optB88-vdW run on Ca2 Pt1 Rh3 in R-3m (remark: without LO-TO splitting) finished: ω_max(Γ) = 257 cm⁻¹
DFT-PBEsol run on UIrAl in P-62m finished: V/N = 18.1 Å^3/atom
mBEEF run on Ga2 La1 in Fd-3m finished: V/N = 20.6 Å^3/atom [measured: Ga2 La1 (P6/mmm): volume 23.79 Å³/atom (diffraction)]
PET-MAD-S 1.6+D3(BJ) (machine-learned potential) run on alpha-Cs2CdI4 in P21/m finished: formation energy = -1.58 eV per atom
DFT-r2SCAN run on Cd2 Fe1 Pt3 in P4/mmm finished: density of states within about 0.2 eV of the Fermi energy = 0.344 states/eV per atom, electron spin polarization in an energy window around E_F = -34.65 %, maximum spin magnetic moment on a single atom = 3.432 μB
DFT-PBEsol run on CdCu2O3 in Cmmm finished: lowest zone-center optical phonon frequency (negative if imaginary) = -150.6 cm⁻¹
vdW-DF2 run on TaPb2 in Fddd finished: density of states within about 0.4 eV of the Fermi energy = 0.557 states/eV per atom
optPBE-vdW run on Br6 Co1 Rh1 in R-3 finished: density of states within about 0.2 eV of the Fermi energy = 1.016 states/eV per atom, electron spin polarization in an energy window around E_F = -24.17 %, maximum spin magnetic moment on a single atom = 2.323 μB
PET-OMat-S (machine-learned potential) run on Nb1 Sb1 Ti1 in I4/mmm finished: B_0 = 121 GPa
PET-MAD-S 1.6 (machine-learned potential) run on In3 Ru1 in P42/mnm, under uniaxial strain of -0.5% in the [100] direction finished: E_strain = 0.178 meV per atom, axial stress under uniaxial loading (tensile positive) = -0.534 GPa
DFT-PBEsol run on Al6 Mg1 Sc1 in P4/mmm, under biaxial strain of +1% in the (001) plane finished: density of states within about 0.2 eV of the Fermi energy = 0.432 states/eV per atom, mean in-plane stress σ_∥ (positive = tensile) = 1.613 GPa
DFT-PBEsol run on UCu2Si2 in I4/mmm finished: B_0 = 145 GPa
TASK run on μ-Ta7Co6 finished: density of states within about 0.4 eV of the Fermi energy = 0.949 states/eV per atom
SevenNet-0+D3(BJ) (machine-learned potential) run on Ba3 O9 Sc4 in R-3 (remark: doubtful) finished: B_0 = 124 GPa
DFT-PBEsol run on As3 Mn1 Pd4 Y2 in P-4m2 finished: formation energy = -0.77 eV per atom
DFT-PBEsol run on Ag1 Al2 Cu3 Ni2 in R3m finished: formation energy = -0.21 eV per atom
SevenNet-l3i5 (machine-learned potential) run on Au1 Pd1 Sn2 in P-3m1, at p = 2 GPa finished: B_0 = 93 GPa
DFT-PBEsol run on Hf1 Pt2 Y1 in P4/mmm finished: Debye temperature (elastic) = 210.4 K
PET-OMat-S (machine-learned potential) run on La5 Se4 Tl1 in I4/m finished: lowest zone-center optical phonon frequency (negative if imaginary) = 57.05 cm⁻¹
rVV10 run on C24H20ClNO2Te2 in P-1 (remark: doubtful) finished: directionally averaged hole effective mass (harmonic mean) = 6.134 m_e
DFT-PBEsol run on Ru2 Sn2 Sr1 in I4/mmm finished: lowest zone-center optical phonon frequency (negative if imaginary) = 65.43 cm⁻¹
DFT-r2SCAN run on MnRu4Ge3 in I4/mmm finished: net spin moment = 0.00 μ_B/atom
DFT (LDA) run on cinnabar-type HgSe finished: calculated band gap = 0.75 eV [measured: HgSe (F-43m): band gap 0.0 eV (zero-gap material)]
HSE06+D3 run on C4H16Cl6N2Pt in Immm, at p = 2 GPa finished: calculated lowest direct bandgap = 3.629 eV